Computed values

hexagonal TaTiSi (P6̄2m) by PET-OMat-S (machine-learned potential) (remark: without LO-TO splitting) => highest zone-center phonon frequency 473 cm-1
rhombohedral Sn₃Si₇ (R3m), with the lattice vectors of Ge₃Si₇ by MACE-MPA-0 (machine-learned potential) (remark: without LO-TO splitting) => highest zone-center phonon frequency 541 cm-1
B2 FeSi, pressure: 12 GPa by DFT (PBEsol) (remark: without LO-TO splitting) => highest zone-center phonon frequency 367 cm-1; vs measured: FeSi (cubic, P213) at ambient pressure: highest zone-centre phonon = 466 cm⁻¹ (single crystal, 20 K, infrared reflectivity with Kramers-Kronig analysis)
Zr3PtCu2Al3 (P-62m) by EAM (force field) (remark: doubtful: it relaxed to a cell whose proportions differ from the given one's by over 8%; without LO-TO splitting) => highest zone-center phonon frequency 336 cm-1
tetragonal Ru₃Ni₂Al₅ (P4/mmm) by DFT (PBEsol) (remark: without LO-TO splitting) => highest zone-center phonon frequency 373 cm-1
KRbCu2ZrTe4 (P2) by hybrid DFT (HSE06) (remark: without LO-TO splitting) => highest zone-center phonon frequency 247 cm-1
In4AlAs5 (I-4m2) by DFT (PBEsol) (remark: without LO-TO splitting) => highest zone-center phonon frequency 338 cm-1
cubic WMo₂Mn (F4̄3m) by hybrid DFT (HSE06) (remark: without LO-TO splitting) => highest zone-center phonon frequency 274 cm-1